Simulation summary

Experiment gives Al0.75Ga0.25N (alloy, wurtzite, P63mc) a band gap of 5.25 eV (film, 300 K, deep-UV photoluminescence). According to HSE, Al3GaN4 [P-4m2] has a calculated band-gap energy of 4.5 eV.

At the HISS level, As6C6Mn2Os [#162] (remark: doubtful) shows a calculated band-gap energy of 0.3 eV.

According to PET-OMat-S (machine-learned potential), InGaAl2Sb4 [I-4] has a c44 of 32.39 GPa, a Poisson's ratio (Hill) of 0.267, a theoretical Vickers hardness (Hv, empirical model) of 3.795 GPa, an isotropic aggregate VP of 4.077 km/s, a transverse elastic wave velocity in the polycrystal of 2.298 km/s and a θD from elastic constants of 240.6 K.

Experiment gives AgAlO2 (R-3m) an optical gap of 3.6 eV (powder, diffuse reflectance). At the DD-r²SCANH level, delafossite AgAlO2 [#166] shows a calculated band-gap energy of 3.2 eV.

At the PET-OMat-S (machine-learned potential) level, SrNi2Ga3 [P6/mmm] shows a c44 of 50.48 GPa, a Poisson's ratio (Hill) of 0.282, an isotropic aggregate VP of 4.532 km/s, a transverse elastic wave velocity in the polycrystal of 2.497 km/s and a θD from elastic constants of 321.0 K.

According to HSE, Hg2SeTe3Zn2 [#156] (ε_biax = -0.8% in the (10-10) plane) has a calculated smallest direct gap of 0.378 eV, a total energy per atom referenced to zero strain of 1.110 meV per atom and an average in-plane stress (σxx + σyy)/2 (tensile > 0) of -0.694 GPa.

At the LDA level, BaGeSrZn [#38] shows a calculated band-gap energy of 0.0 eV.

At the GGA-PBEsol level, Zn4As2IBr [I-4] (+1.6% biaxial strain in the (100) plane) shows a total energy per atom referenced to zero strain of 1.922 meV per atom and an average in-plane stress (σxx + σyy)/2 (tensile > 0) of 0.743 GPa.

According to GGA-PBEsol, As2Cd2GeP2Si [#5] has a CBM effective mass of 0.07 mₑ.

According to r²SCAN, B4LuY3 [#8] has a mean atomic volume of 18 A^3/atom.

At the r²SCAN level, Nb3Rh [#223] (ε_biax = -0.75% in the (001) plane) shows a minimum optical phonon frequency ω_min at the Γ point (imaginary modes negative) of 107.2 cm^-1.

According to r²SCAN, CoIrMnSn [#47] (remark: doubtful: it relaxed to a cell whose proportions differ from the given one's by over 8%) has a mean atomic volume of 15 A^3/atom.

According to HSE, Ge3IrLa [#107] has a minimum optical phonon frequency ω_min at the Γ point (imaginary modes negative) of 97.23 cm^-1.

According to HISS, NaO4Se [#2] (remark: doubtful) has a hole conductivity effective mass (directional harmonic mean) of 6.536 mₑ.

At the GGA-PBEsol level, B2Mo2Pt [#71] shows an electronic density of states near the Fermi level (within about 0.2 eV) of 0.424 states/eV per atom, a Voigt–Reuss–Hill shear modulus of 122.7 GPa, an isotropic Young's modulus in the Voigt–Reuss–Hill (VRH) scheme of 325.2 GPa, a direction-averaged ωp of 4.153 eV, an orientationally averaged ρλ figure of merit of 12.43 10⁻¹⁶ Ω m² and a Poisson's ratio (Hill) of 0.325.

According to GGA-PBEsol, LaLu3Se4F4 [Imm2] (remark: doubtful: the cell and its end members may not have kept one structure) has a mixing energy relative to LuSeF and LaSeF in the Cmcm structure of 27.24 meV per atom.